Calculated properties

NaLiMoO₄ in I4̄, #82 was studied in DFT-r2SCAN (remark: doubtful), where its hole mass (harmonic mean over directions) equals 6.778 m_e.

Within rev-vdW-DF2, MoClI₃ in P6₃mc, #186 is found to have a magnetic moment of 0.40 μB per atom.

Within SCAN+rVV10, SnO in Pca2₁, #29 (uniaxial strain ε = +1.5% along [100]) is found to have a volume of 19.0 Å³ per atom. Experimentally, unstrained SnO (P4/nmm) has a volume of 18.13 Å³/atom (296 K, diffraction).

Within DFT-r2SCAN, Cu₂InMnSe₄ in I4̄2m, #121 is found to have a volume of 23.4 Å³ per atom.

Within DFT-HSE06, Cu₆ZnGa in P6̄m2, #187 is found to have a density of states within about 0.2 eV of the Fermi level of 0.189 states/eV per atom.

Within DFT-PBEsol, LaZrPd₂Ge₂ in P3̄m1, #164 is found to have a formation energy of -0.93 eV per atom.

TlHgNO₃Cl₂ in P6₃/mmc, #194 was studied in SevenNet-l3i5 (machine-learned potential), where its shear modulus (Hill average) equals 2.56 GPa, its Young's modulus (Hill average) equals 7.17 GPa, its elastic constant C11 equals 21.82 GPa, its elastic constant C12 equals 14.38 GPa, its elastic constant C13 equals 12.54 GPa and its elastic constant C33 equals 10.31 GPa.

SiSe in Fm3̄m, #225 was studied in BEEF-vdW, where its energy relative to the Cmc21 structure equals 443.6 meV/atom.

Ag₂NiAu in P4/mmm, #123 (under an applied pressure of 3 GPa) was studied in DFT-HSE06, where its calculated band gap equals 0.00 eV.

Y2Ir6Al in C2/m was studied in DFT (LDA) (remark: doubtful: it includes the strain energy of another functional's geometry), where its formation energy equals -0.56 eV per atom.

K2HgSiSe4 in I-42m (on the lattice of K2HgGeSe4) was studied in DFT-r2SCAN, where its elastic Debye temperature equals 174.9 K.

CaCuBi in F4̄3m, #216 was studied in PET-OMat-S (machine-learned potential), where its formation energy equals -0.46 eV per atom.

PtPd₂Al in P4/mmm, #123 was studied in DFT-r2SCAN, where its density of states within about 0.2 eV of the Fermi level equals 0.756 states/eV per atom, its mean Fermi velocity equals 3.825 10⁵ m/s, its shear modulus (Hill average) equals 69.96 GPa, its Young's modulus (Hill average) equals 188.4 GPa, its elastic constant C11 equals 257.7 GPa and its elastic constant C12 equals 178.1 GPa.

Within DFT-PBEsol, Ti4NbMoNi2 in P4/mmm (remark: without LO-TO splitting) is found to have a highest zone-center phonon of 289 cm⁻¹.

Within B1WC, MgHg₆Te₇ in R3m, #160 is found to have a calculated band gap of 0.28 eV.

Ca₅B₃O₉F in Cm, #8 was studied in HSEsol, where its calculated band gap equals 5.85 eV.

BaSrTiRuO₆ in F4̄3m, #216 (uniaxial strain ε = +1.5% along [111]) was studied in DFT-r2SCAN, where its density of states within about 0.2 eV of the Fermi level equals 0.217 states/eV per atom, its spin polarisation near the Fermi level equals -100 %, its largest spin moment on one atom equals 1.252 μB, its energy relative to the unstrained cell equals 2.232 meV/atom and its uniaxial stress, positive in tension equals 3.828 GPa.

Cd₂Al₃GaTe₈ in C2, #5 was studied in DFT-r2SCAN, where its calculated smallest direct gap equals 2.059 eV.

LuFeNO in P4/mmm, #123 (parallel spins) was studied in AM05, where its density of states within about 0.4 eV of the Fermi level equals 0.624 states/eV per atom, its spin polarisation near the Fermi level equals -76.05 % and its largest spin moment on one atom equals 3.379 μB.

W₃S₂Se₂Te₂ in P3m1, #156 (P3m1 configuration, 8% heteroatomic pairs) was studied in PET-OMAD-S+D3(BJ) (machine-learned potential), where its volume equals 19.8 Å³ per atom.

KV₂S₂O in P4/mmm, #123 ((001) plane strained biaxially by -0.8%) was studied in DFT-PBEsol, where its volume equals 17.0 Å³ per atom.

Cu₄Ni in I4/mmm, #139 was studied in PET-OMat-S (machine-learned potential), where its lowest optical phonon at the zone centre (negative if imaginary) equals 109.6 cm⁻¹.

HgSb₂SeSCl₂ in Cm, #8 ((100) plane strained biaxially by -2%) was studied in DFT-r2SCAN, where its volume equals 28.5 Å³ per atom.

TaFeRh6 in P4/mmm was studied in SevenNet-l3i5 (machine-learned potential), where its shear modulus (Hill average) equals 79.83 GPa, its Young's modulus (Hill average) equals 214.7 GPa, its elastic constant C11 equals 375.2 GPa, its elastic constant C12 equals 138.1 GPa, its elastic constant C13 equals 187.0 GPa and its elastic constant C33 equals 302.3 GPa.

CuMoO₄ in Cmcm, #63 ([100] axis strained by +2.4%, remaining dimensions unchanged) was studied in optB88-vdW, where its magnetic moment equals 0.17 μB per atom.

NiPtO₄ in P3̄m1, #164 (uniaxial strain ε = -3% along [0001]) was studied in optB88-vdW (remark: doubtful: the gap is so narrow that the bands may be inverted), where its hole mass (harmonic mean over directions) equals 2.502 m_e.

Within TM, MnFeSe₂ in P4̄m2, #115 ([001] axis strained by +3%, remaining dimensions unchanged) is found to have a calculated band gap of 0.00 eV.

TaCoIrAl₅ in Pmm2, #25 was studied in DFT-PBEsol, where its lowest optical phonon at the zone centre (negative if imaginary) equals 94.11 cm⁻¹.

SiGe in P4₁22, #91 was studied in DFT (LDA), where its volume equals 20.9 Å³ per atom.

Within PET-OMAD-S (machine-learned potential), SrSn₂ in C2/m, #12 is found to have a bulk modulus of 35 GPa.

Sn₄TeS₇ in P3m1, #156 ((0001) plane strained biaxially by +3%) was studied in rVV10, where its volume equals 25.5 Å³ per atom.

Within vdW-DF2, Al5As4Sb in I-4 (remark: without LO-TO splitting) is found to have a highest zone-center phonon of 320 cm⁻¹.